We ran r2SCAN+rVV10 on HfSnS3 (Cmc21) and found that its volume is 22.9 Å³/atom. When HfSnS3 (Pnma) is measured, the volume is 23.42 Å³/atom (diffraction).

When KTlTe3 (P1) is calculated with r2SCAN, the volume is 37.8 Å³/atom.

We ran r2SCAN+rVV10 on Sr2AuAs (Fm-3m) and found that its volume is 27.0 Å³/atom.

When K2IrC2 (P-3m1) is calculated with r2SCAN+rVV10, the volume is 23.9 Å³/atom.

When vacancy-ordered double perovskite Rb2PtBr6 (Fm-3m) is calculated with r2SCAN+rVV10, the volume is 30.8 Å³/atom.

When Sr2CaAl3 (R-3m) is calculated with r2SCAN, the volume is 28.4 Å³/atom.

When Tl3AsO4 (P63) is calculated with r2SCAN, the volume is 21.5 Å³/atom.

When Tl3AgO2 (Ibam) is calculated with r2SCAN, the volume is 22.9 Å³/atom.

We ran PBEsol on YB5C (P4mm) and found that its volume is 9.4 Å³/atom.

When Li2La2AsI5 (Cmmm) is calculated with r2SCAN+rVV10, the volume is 35.5 Å³/atom.

We ran r2SCAN+rVV10 on SbF3 (R-3) and found that its volume is 16.3 Å³/atom. In experiments on SbF3 (Ama2), the volume is 16.76 Å³/atom (diffraction).

When ZrHCl (R-3m) is calculated with r2SCAN, the volume is 15.7 Å³/atom.

We ran r2SCAN+rVV10 on CsNaHfF6 (Pnma) and found that its volume is 17.2 Å³/atom.

We ran r2SCAN+rVV10 on SiOSe (P21/c) and found that its volume is 21.2 Å³/atom.

When Sr3AsP (R-3) is calculated with optB88-vdW, the volume is 35.6 Å³/atom.

We ran r2SCAN on cubic inverse perovskite Ba3SnN and found that its volume is 33.9 Å³/atom.

We ran r2SCAN on LiTl2GaF6 (R-3m) and found that its volume is 14.1 Å³/atom.

When La5MgAl2 (Amm2) is calculated with PBEsol, the volume is 28.3 Å³/atom.

When Zr6RhPb2 (P-62m) is calculated with r2SCAN, the volume is 22.5 Å³/atom.

We ran r2SCAN+D4 on moncheite (PtTe2) and found that its volume is 25.1 Å³/atom. In the lab, it shows a volume of 24.43 Å³/atom (diffraction).

When La3PdPt2Sn3 (P-62m) is calculated with r2SCAN, the volume is 24.0 Å³/atom.

When RaCO3 (Pmmn) is calculated with r2SCAN, the volume is 14.3 Å³/atom.

We ran rev-vdW-DF2 on ScSeCl (P3m1) and found that its volume is 24.7 Å³/atom.

We ran r2SCAN+rVV10 on elpasolite Cs2LiYBr6 and found that its volume is 32.9 Å³/atom.